First-principles data

[PBE] Sr2TiNbO6 (P4/mmm), +0.8% biaxial strain in the (100) plane: mean atomic volume = 13.0 Å3/atom
[PBEsol] MoRuCN (P-6m2, No. 187): mean atomic volume = 9.9 Å3/atom
[MEAM (force field)] α-zirconium (P6_3/mmc, No. 194): mean atomic volume = 23.2 Å3/atom; vs measured: volume = 23.28 Å³/atom (diffraction)
[PBEsol+SOC] ordered Sn0.25Ge0.75 (P-4m2, No. 115): mean atomic volume = 25.9 Å3/atom
[MACE-MPA-0 (machine-learned potential)] sillimanite (Al2SiO5) (Pnma, No. 62), (100) biaxial strain, ε = +1.6%: mean atomic volume = 10.9 Å3/atom; vs measured: unstrained Al2SiO5 (Pnma): volume = 10.38 Å³/atom (298 K, diffraction)
[PBEsol] Al2Ga4P5As (Pmm2, No. 25), P = 3 GPa: mean atomic volume = 19.9 Å3/atom
[r2SCAN] ordered W0.125Mo0.875N (Cm, No. 8): mean atomic volume = 10.1 Å3/atom
[r2SCAN] CsCl-type cobalt aluminide: mean atomic volume = 11.2 Å3/atom
[MACE-MPA-0 (machine-learned potential)] ordered Ta0.5Nb0.5P (Pmm2, No. 25), +1% axial strain in the [010] direction: mean atomic volume = 15.6 Å3/atom
[PBEsol] SnNi2Au (Fm-3m, No. 225): mean atomic volume = 14.3 Å3/atom
[PBE] Ag6AsPO8 (P23, No. 195), P = 8 GPa: mean atomic volume = 13.6 Å3/atom
[rev-vdW-DF2] ordered WSe0.5Te1.5 (P3m1, No. 156), P = 4 GPa: mean atomic volume = 23.1 Å3/atom
[PET-MAD-S 1.6 (machine-learned potential)] CaCdAsI (Pmm2): mean atomic volume = 38.2 Å3/atom
[PBE] RuNiAl3 (I4mm), at 2.5 GPa: mean atomic volume = 13.2 Å3/atom
[r2SCAN] CsSb2 (Fd-3m, No. 227): mean atomic volume = 35.4 Å3/atom
[PET-OMat-S+D3(BJ) (machine-learned potential)] InGaAl2N4 (P3m1), +2% biaxial strain in the (0001) plane: mean atomic volume = 12.3 Å3/atom
[SevenNet-l3i5 (machine-learned potential)] aluminum oxide (R3m, No. 160), (0001) biaxial strain, ε = -0.75%: mean atomic volume = 9.2 Å3/atom; vs measured: unstrained Al2O3 (R-3c): volume = 8.47 Å³/atom (diffraction)
[GFN1-xTB (tight binding)] GeSi9 (Cm), -1% uniaxial strain along [010]: mean atomic volume = 22.1 Å3/atom
[r2SCAN] SnSi5Ge6 (P3m1, No. 156), (0001) biaxial strain, ε = -3%: mean atomic volume = 21.4 Å3/atom
[PET-OMat-S (machine-learned potential)] ScLuCaTe2Se2 (P2/m, No. 10): mean atomic volume = 29.7 Å3/atom
[PBE] ordered Hf0.25Zr0.75S2 (Pmmm, No. 47): mean atomic volume = 20.4 Å3/atom
[PBEsol] Zn3Cd2Se2Te3 (R3m, No. 160): mean atomic volume = 28.6 Å3/atom
[rSCAN] V (Im-3m): mean atomic volume = 13.3 Å3/atom; vs measured: volume = 13.73 Å³/atom (diffraction)
[PET-OMAD-S (machine-learned potential)] CuAg2Sb (P3m1, No. 156), P = 2.5 GPa: mean atomic volume = 17.5 Å3/atom